First-principles data

- VWFe2Co8 (P-4m2, tetragonal): PBEsol (remark: doubtful) magnetic moment per atom 1.0 μB/atom
- C10H16N4O4 (P21/c, monoclinic): PET-OMat-S+D3(BJ) (machine-learned potential) wavenumber of the lowest-lying optical phonon at the Brillouin zone centre (negative if imaginary) 26.35 cm-1
- PaRu2In (Fm-3m), +1.6% biaxial strain in the (001) plane: PBEsol wavenumber of the lowest-lying optical phonon at the Brillouin zone centre (negative if imaginary) 90.07 cm-1
- GaBN2 (Aem2, orthorhombic): rSCAN (remark: doubtful: it includes the strain energy of another functional's geometry) E_form -0.7 eV/atom
- NdHI2 (R3m, rhombohedral), using the LaHI2 cell parameters: mTASK (remark: doubtful) directional harmonic mean hole mass ⟨1/mh*⟩⁻¹ 2.151 m_e
- HfRuRhIn (P42/mmc, tetragonal): PBEsol+DMFT highest long-lived on-site d-electron moment in the paramagnetic (PM) phase 0.035 μB, largest instantaneous d-shell magnetic moment 1.438 μB, mass enhancement factor 1.091
- Co7Ni5 (Pmm2, orthorhombic), +3% [001] uniaxial strain: HSE06 calculated band gap Eg 0.0 eV
- Ta3Cr3C2N4 (P3m1, trigonal): MACE-MPA-0 (machine-learned potential) E_form -0.6 eV/atom
- silver(II) fluoride (Immm, orthorhombic), +4.5% (010) biaxial strain: MS-B86bl mean density of states in a window of roughly ±0.2 eV centred on EF 0.509 states/eV per atom, average Fermi velocity 2.379 10⁵ m/s
- Mn4HgO5 (I4/m, tetragonal): PBEsol magnetic moment per atom 1.9 μB/atom
- Zr3HfO8 (Pmm2), +1.5% shear strain between [100] and [010]: HSE06@PBE calculated band gap Eg 6.2 eV
- W2TiSe4Te2 (P3m1): r2SCAN+rVV10 mean density of states in a window of roughly ±0.2 eV centred on EF 0.304 states/eV per atom
- C4Cl3CoO4Si (R3, rhombohedral): rVV10 electron effective mass 3.52 m_e
- Pb5Ge6C (Pm, monoclinic): PBEsol mean atomic volume 24 Å³/atom
- Cu3TaS3Te (R3m, rhombohedral), -2% [1-100] uniaxial strain: PBEsol mean atomic volume 21 Å³/atom
- La2Pd (Pnma): BLYP (remark: doubtful: it includes the strain energy of another functional's geometry) E_form -0.6 eV/atom
- InGa3P2As2 (P3m1, trigonal): B1WC calculated band gap Eg 1.4 eV
- C18H10F6 (P-1, triclinic): HSE06+D3 maximum first-shell bond length around fluorine 1.349 angstrom
- B2ClBr5 (Pm, monoclinic): r2SCAN+D3(BJ) mean atomic volume 30 Å³/atom
- Mg2Si2SbPAs2 (P1, triclinic): r2SCAN E_form -0.3 eV/atom
- Cr5NiS8 (P2/m): PBEsol+DMFT calculated band gap Eg 0.0 eV
- Ti3MoCo3Al (P-6m2, hexagonal): PET-OMat-S (machine-learned potential) mean atomic volume 14 Å³/atom
- Sr3MoO6 (C2/m, monoclinic), under 5 GPa pressure: PBEsol median optical excitation energy 7.524 eV
- MgTe (F-43m), +1% biaxial strain in the (110) plane: PBEsol mean atomic volume 34 Å³/atom [lab value: unstrained MgTe (P63mc): volume = 33.00 Å³/atom (diffraction)]